Simulation summary

compound; space group; case; method; remark; maximum zone-center phonon frequency (no LO-TO splitting) [1/cm]; experimental value
In2GaAl2P5; R3m; +2.4% uniaxial strain along [1-100]; PBEsol; without LO-TO splitting; 448; -
SnGe2SiO8; Pmmm; +0.75% biaxial strain in the (001) plane; PBE; without LO-TO splitting; 827; -
Ge1 Si2; No. 164; +3.6% biaxial strain parallel to (0001); PW91; without LO-TO splitting; 474; -
Al4 As1 P2 Sb1; No. 111; -; LDA; without LO-TO splitting; 405; -
hexagonal Ge₂Sb₂Te₅; No. 164; -2.4% equibiaxial strain in (0001), other strain components zero; LDA; without LO-TO splitting; 181; unstrained Ge2Sb2Te5 (alloy, P-3m1): highest zone-centre phonon = 173.4 cm⁻¹ (Raman scattering at 633 nm)
AlBN2; P3m1; -; PBEsol; without LO-TO splitting; 1020; -
As2 Ga1 In3 Sb2; No. 156; -; MACE-MPA-0 (machine-learned potential); without LO-TO splitting; 215; -
Fe3 Lu2 Si5; No. 72; -; PET-OMat-S (machine-learned potential); without LO-TO splitting; 430; -
fluorite-type CoSi2; Fm-3m; +3% uniaxial strain along [111], other dimensions held; PET-OMat-S (machine-learned potential); without LO-TO splitting; 320; -
As1 Ga1 In1 N1; No. 25; -; MACE-MPA-0 (machine-learned potential); "doubtful: it relaxed to a cell whose proportions differ from the given one's by over 8%; without LO-TO splitting"; 419; -
gamma-CuBr; F-43m; -0.8% uniaxial strain along [110]; PBEsol; without LO-TO splitting; 147; unstrained CuBr (F-43m): highest zone-centre phonon = 135 cm⁻¹ (77 K, inelastic neutron scattering)
Cu1 Ti1; No. 166; -; EAM (force field); "doubtful: it relaxed to a cell whose proportions differ from the given one's by over 8%; without LO-TO splitting"; 284; -